DFT results

compound & symmetry & system & theory & remark & result & lab value \\
\hline
InMgSb & R3m & -3.6% biaxial strain in the (0001) plane, other dimensions held & GGA-PBEsol & - & density of states within about 0.2 eV of the Fermi level 0.319 states/eV per atom; energy relative to the unstrained cell 21.88 meV/atom; mean in-plane stress, positive in tension -3.979 GPa & - \\
CoPt$_{4}$Fe$_{3}$ & I4/mmm & - & HSE & not the ground state; doubtful: the cells may be in different spin or electronic states, so their differences needn't come from the stated change & density of states within about 0.4 eV of the Fermi level 0.258 states/eV per atom; spin polarisation near the Fermi level -23.48 % & - \\
SrSi2-type barium disilicide & - & - & DFT-LDA & without LO-TO splitting & highest zone-center phonon frequency 372 cm⁻¹ & BaSi2 (orthorhombic, Pnma): highest zone-centre phonon 486 cm⁻¹ (film, Raman microscopy) \\
Au$_{4}$In$_{3}$Sn$_{3}$Sb$_{2}$ & R3m & (0001)-plane biaxial strain: +0.5% & optB88-vdW & - & density of states within about 0.4 eV of the Fermi level 0.436 states/eV per atom & - \\
TiSn$_{2}$Pt$_{2}$Te$_{10}$ & P3m1 & - & HSE & - & calculated band gap 0.00 eV & - \\
SrCaS$_{2}$O$_{8}$ & R-3 & - & PBEsol+D3(BJ) & - & hole mass (harmonic mean over directions) 2.788 m_e & - \\
BaCaNH & P63mc & - & GGA-PBEsol & - & calculated smallest direct gap 1.882 eV & - \\
C$_{14}$H$_{8}$S$_{2}$ & P2$_{1}$/c & - & r2SCAN+D3(BJ) & - & volume 10.8 Å³ per atom & volume 11.02 Å³/atom (123 K, diffraction) \\
TiRuAl$_{2}$ & F-43m & under biaxial strain of +2.25% in the (111) plane, other dimensions fixed & MVS & - & hole mass (harmonic mean over directions) 0.617 m_e & - \\
CdSn2S3 & Cmcm & - & r²SCAN & doubtful: it includes the strain energy of another functional's geometry & formation energy -0.50 eV per atom & - \\
Ag$_{9}$Al$_{5}$In & R3 & - & r²SCAN & - & volume 18.5 Å³ per atom & - \\
V$_{2}$CoGa & Immm & - & LAK & doubtful: it includes the strain energy of another functional's geometry & formation energy -0.10 eV per atom & - \\
Mn$_{2}$Hg$_{3}$Se$_{2}$Te$_{3}$ & C2/m & - & r²SCAN & - & density of states within about 0.2 eV of the Fermi level 0.308 states/eV per atom; spin polarisation near the Fermi level 32.62 %; largest spin moment on one atom 3.634 μB & - \\
NiAuPd$_{3}$In & P-6m2 & - & TM & - & volume 15.4 Å³ per atom & - \\
MgBe2Zn2S5 & R3m & R3m order with 40% unlike pairs & GGA-PBEsol & - & energy relative to the R3m order with 20% unlike pairs -2.638 meV/atom & - \\
BaV$_{2}$HfO$_{6}$ & P4/mmm & - & r²SCAN & - & density of states within about 0.2 eV of the Fermi level 0.206 states/eV per atom; spin polarisation near the Fermi level 94.02 %; largest spin moment on one atom 1.737 μB & - \\
zincblende tin monotelluride & - & - & PBEsol+SOC & doubtful: it includes the strain energy of another functional's geometry & energy relative to the I4/mmm structure 269.4 meV/atom & - \\
alpha-quartz SiO2 & P3121 & - & r²SCAN & - & volume 12.6 Å³ per atom & volume 12.56 Å³/atom (diffraction) \\
Na$_{3}$AuS$_{2}$ & R32 & using the Ag$_{3}$AuS$_{2}$ cell parameters & r²SCAN & - & calculated smallest direct gap 3.269 eV & - \\
C$_{3}$H$_{3}$BrN$_{2}$O$_{3}$ & P2$_{1}$/m & - & rVV10 & - & calculated band gap 2.87 eV & - \\
Ag2Cu5 & I4/mmm & started as I4/mmm & GGA-PBEsol & - & bulk modulus 148 GPa & - \\
aluminium chloride & R$\bar{3}$ & - & rev-vdW-DF2+SOC & - & calculated band gap 5.28 eV & - \\
Cd5HgS3TeSe2 & Cm & -1.6% biaxial strain in the (001) plane & HSE & - & longest distance from Hg to its first shell of neighbours 2.646 Å; strain normal to the (001) plane 1.821 % & - \\
LaNi & Cmcm & - & r²SCAN & - & formation energy -0.27 eV per atom & formation enthalpy -49.6 kJ/mol (CrB type) \\
In$_{3}$GaBAs$_{5}$ & R3m & - & GGA-PBEsol & - & volume 24.2 Å³ per atom & - \\
CrRu$_{2}$MgZn & Pmmn & (100)-plane biaxial strain: +0.75% & r²SCAN & - & lattice constant a 2.931 Å; lattice constant b 16.30 Å; lattice constant c 5.903 Å; density 8.096 g/cm³; mean distance to the nearest neighbour 2.573 Å; shortest distance from Cr to its first shell of neighbours 2.503 Å & - \\
ordered In$_{0.25}$Al$_{0.75}$Se & P6$_{3}$mc & - & HSE06+D3(BJ) & - & onset of strong absorption (10 per μm) 3.299 eV; reflectance at 589 nm 21.67 %; refractive index at 589 nm 2.742; extinction coefficient at 589 nm 0.000; refractive index at 193 nm 2.251; extinction coefficient at 193 nm 2.325 & - \\
CuRhAl12 & R-3 & - & r²SCAN & - & density of states within about 0.4 eV of the Fermi level 0.346 states/eV per atom & - \\
U$_{4}$Te$_{3}$O$_{4}$ & I4/mmm & uniaxially strained by +1.5% along [001] & optPBE-vdW & - & net magnetic moment 0.91 μB per atom & - \\
Al$_{2}$NP & R3m & (10-10)-plane biaxial strain: +1.6% & AK13 & - & median energy of the optical transitions 6.413 eV & - \\
MnFe2Si & Fm-3m & - & GGA-PBEsol & - & lattice constant a 5.522 Å; density 7.683 g/cm³; mean distance to the nearest neighbour 2.391 Å & a = 5.685 Å (polycrystal, 295 K, X-ray diffraction) \\
BeHg4Te5 & I-4 & +1.6% biaxial strain in the (001) plane & GGA-PBEsol & - & energy relative to the unstrained cell 2.176 meV/atom; mean in-plane stress, positive in tension 0.701 GPa & - \\